formula	space group	case	method	remark	result	experiment
HgCd2S2Se	P3m1	Cu substituting for Cd (next to 1 S and 3 Se), 1 in 8	PBE	-	substitution energy 1.55 eV	-
alpha-cristobalite SiO2	P41212	-	HSE06@PBE	-	theoretical widest gap near the Fermi level 7.266 eV; theoretical gap between filled and empty levels 7.266 eV	SiO2 (quartz, P3121): band gap = 9.0 eV (approximate)
monoclinic Al₆P₂As₃Sb	Cm	-	r²SCAN	-	hole mass (harmonic mean over directions) 0.355 m_e	-
monoclinic Mg₂SiGeN₄	Pc	-	PBEsol	-	hole mass (harmonic mean over directions) 1.633 m_e	-
hexagonal GaS	-	2D sheet, 4 layers	PBE+D3(BJ)	-	ionization energy 5.77 eV	GaS (P63/mmc): ionisation energy = 6.5 eV
monoclinic Pb₆SSe₅	C2/m	-	MACE-MPA-0 (machine-learned potential)	-	lowest optical phonon at the zone centre (negative if imaginary) 26.35 cm⁻¹	-
(1 1 0) tetragonal Ag₃Br₂I surface	I4/mmm	5.8 Å film	PBEsol	-	ionization energy 5.51 eV	-
orthorhombic Ni₃Ru	Pmmn	-	PET-OMat-S (machine-learned potential)	-	shear modulus (Hill average) 80.93 GPa; Young's modulus (Hill average) 212.3 GPa	-
(112̄0) trigonal FeCuSe₂ surface	P3m1	3.9 Å film	PBE	doubtful	magnetic moment 0.76 μB per atom	-
(112̄0) trigonal InAuTe₂ surface	P3m1	4.6 Å film	LDA	-	electron affinity 3.92 eV	-
tetragonal GaAlCu₂S₄	I4̄	-	PBE	-	volume 19.0 Å³ per atom	-
(1 0 0) tetragonal AlIn₂Sb₃ surface	I4̄m2	9.2 Å film	HSE06	-	electron affinity 3.62 eV	-
(101̄0) alpha-PbMgNa₂ surface	-	17.8 Å film	WC	-	work function 3.34 eV	-
zinc-blende CdTe	F-43m	(110) surface, 7.0 Å film	PBE+D3(BJ)	-	ionization energy 5.28 eV	ionisation energy = 5.8 eV ((110) face)
trigonal Sn₃Ge₅	P3m1	neutral tin vacancy (V_Sn) (site 3 of 3), 32-atom cell, Sn-rich	PBEsol	doubtful	formation energy 2.08 eV	-
(0 0 1) tetragonal SnAuCu surface	I4/mmm	6.4 Å film	PBEsol	-	mean distance to the nearest neighbour 2.718 Å; distance between the film's outermost nuclei 3.985 Å; shortest distance between two atoms 2.651 Å	-
trigonal ZrHf₂S₃Se₃	P3m1	bromine incorporated on the sulfur sublattice (Br_S) (site 3 of 3), 1 in 12	rev-vdW-DF2	-	lattice constant a 3.688 Å; lattice constant c 18.12 Å; mean distance from the doped site to its 3 nearest neighbours 2.795 Å; change in volume per atom 0.696 %	-
willemite-II Si₃N₄	I4̄3d	neutral silicon vacancy (V_Si), 28-atom cell	LDA	-	net spin moment of the cell 4 μB; largest spin moment on one atom 0.427 μB	-
monoclinic W₂Se₃S	Cm	2D sheet, 2 layers	r2SCAN+D3(BJ)	-	theoretical smallest direct gap 1.662 eV	-
ScGaAl2O6	R3	neutral Sc vacancy, 40-atom cell	PBE	-	largest spin moment on one atom 0.428 μB	-
(0 1 0) orthorhombic MgGeP₂ surface	Pna2₁	4.1 Å film	PBE	-	theoretical smallest direct gap 1.587 eV	bulk MgGeP2 (sphalerite, F-43m): band gap = 2.0 eV
NbMoS4	Pmn21	-	r²SCAN	-	volume 18.7 Å³ per atom	-
SnO2	-	(110) film, about 7 Å thick	LDA	-	ionization energy 6.90 eV	-
β-ZrNI	-	neutral nitrogen vacancy (V_N), 24-atom cell, from the pure elements	LDA	-	formation energy 3.91 eV	-
(0 0 1) tetragonal SeS surface	P4/mmm	11.0 Å film	vdW-DF2	doubtful: it includes the strain energy of another functional's geometry	surface energy 0.24 J/m²	-
tetragonal CaSrTe₂	P4/mmm	-	PBEsol	-	formation energy -1.68 eV per atom	-
orthorhombic Al₃PAs₂	Imm2	-	LDA	-	theoretical widest gap near the Fermi level 1.362 eV; theoretical gap between filled and empty levels 1.362 eV	-
hexagonal CoHfB	P6̄2m	-	PBEsol	-	formation energy -0.73 eV per atom	-
Ta2NbN3	P3	Pb substituting for Nb (3-fold site), 1 in 6	PBEsol	-	substitution energy 5.44 eV	-
monoclinic Ni₅Pd	C2/m	-	EAM (force field)	-	lowest optical phonon at the zone centre (negative if imaginary) 91.03 cm⁻¹	-
Si3C2Ge	I-4m2	(100) surface, 8.1 Å film	PBEsol	-	density of states within about 0.2 eV of the Fermi level 0.188 states/eV per atom	-
(0 1 0) orthorhombic CdNa₂Cl₄ surface	Pbam	5.9 Å film	PBE	doubtful: it includes the strain energy of another functional's geometry	surface energy 0.19 J/m²	-